1. BeTa₄B₃ in Amm2, (001) surface plane, slab: large: BEEF-vdW, on RPBE's structures ΔE_ads of O* (DFT, BEEF-vdW) -2.48 eV
2. Mn₇GeN₂ in P4/mmm: r2SCAN+rVV10 highest magnetic moment on any atom 4.05 μ_B, magnetic polarization J 0.24 T, modulus of the electron spin polarization P(EF) 19 %, energy change from FM to the most stable non-FM ordering -123 meV per magnetic atom
3. TiZr₂N in Immm: the RPA on formation and cohesion (on r2SCAN's orbitals) (remark: from hcp Zr and hcp Ti) RPA energy of formation ΔEf -0.97 eV atom⁻¹
4. Bi₂NiHf₆ in P6̄2m: DFT (r2SCAN) lowest antisite pair formation energy 2.42 eV
5. Ti₃TlN₂ in P6₃/mmc: DFT (r2SCAN) calculated density 8.07 g/cm3, energy above the convex hull of competing phases 54 meV/atom, atomisation energy per atom 5.63 eV atom⁻¹, DOS(EF) 0.63 per eV per atom
6. Al₃SeS₃ in I4̄3m: DFT (r2SCAN) calculated density 3.33 g/cm3, energy above the convex hull of competing phases 187 meV/atom, atomisation energy per atom 4.11 eV atom⁻¹, DOS(EF) 0.23 per eV per atom
7. WCo7 in P-6m2, interstitial B: DFT (r2SCAN) binding energy for single-B insertion -0.61 eV, ΔV_rel(B_i) 8.0 Å^3, net spin moment change of the simulation cell after inserting one boron atom -0.58 μ_B
8. BeHg₃Te₄ in P4̄3m: HSE06+D3 calculated bandgap 1.10 eV
9. Zr₄GeTe₅ in C2/m, (100) surface plane: r2SCAN+rVV10 vacuum work function 5.03 eV
10. SnIn₄Se₄ in Pa3̄: the study of doping limits (r2SCAN, against HSE06's band edges) E_pin(p-type) − E_VBM 0.35 eV, EC − EF at the n-type doping limit -0.27 eV
11. CdIn2SiN4 in I-42m: DFT (r2SCAN) ΔHf -0.39 eV atom⁻¹
12. ThOSe (thorium oxyselenide) in P4/nmm: hybrid DFT (HSE06) calculated minimum vertical gap between the valence and conduction bands 1.55 eV [expt.: band gap = 1.65 eV (single crystal, single-crystal optical absorption)]
13. Y3Zr2N4 in P-3m1, (01-14) surface: DFT (r2SCAN) γ_surf 1.27 J/m²
14. FeSi-type RuGe: DFT-PBEsol modulus of rigidity 90 GPa, Young modulus 234 GPa
15. AlCo₃Si₅ in C2/c: DFT (r2SCAN) modulus of rigidity 63 GPa, Young modulus 169 GPa
16. LiInI₄O₁₂ in P1̄: hybrid DFT (HSE06) calculated minimum vertical gap between the valence and conduction bands 4.72 eV, calculated SOC-corrected band gap 4.65 eV [expt.: band gap = 4.27 eV (optical diffuse reflectance)]
17. Ni4B3 in Pnma, interstitial N: DFT (r2SCAN) binding energy for single-N insertion -2.34 eV, ΔV_rel(N_i) 9.6 Å^3, net spin moment change of the simulation cell after inserting one nitrogen atom 0.00 μ_B
18. FeWP in Pnma: DFT (r2SCAN) (remark: the magnetic order is undecided) highest magnetic moment on any atom 0.17 μ_B, magnetic polarization J 0.00 T, modulus of the electron spin polarization P(EF) 0.00 %, energy change from FM to the most stable non-FM ordering -3 meV per magnetic atom
19. V₂Ho₅O₁₂ in C2/m: r2SCAN+rVV10 average volume per atom 12.4 Å³ per atom
20. Pb₃Ca₇O₂ in Cmmm, (010) surface plane: DFT (r2SCAN) r2SCAN molecular adsorption energy of N₂ -0.26 eV
21. Pt₄Sr₂Si₂As in I4̄m2: DFT (r2SCAN) average volume per atom 19.9 Å³ per atom
22. Sr2SnSe4 in Ama2, (010) surface: r2SCAN+rVV10 γ_surf 0.52 J/m²
23. IrCa₅ in Pnma, (010) surface plane: DFT (r2SCAN) (remark: on (010), with the saddle 1.00 eV below the gas) r²SCAN barrier height Eb for dissociative chemisorption of gaseous N₂ 0.00 eV
24. Ni₇Pr₂P₄ in Pmn2₁: DFT (r2SCAN) (remark: 4f levels left out) calculated bandgap 0.00 eV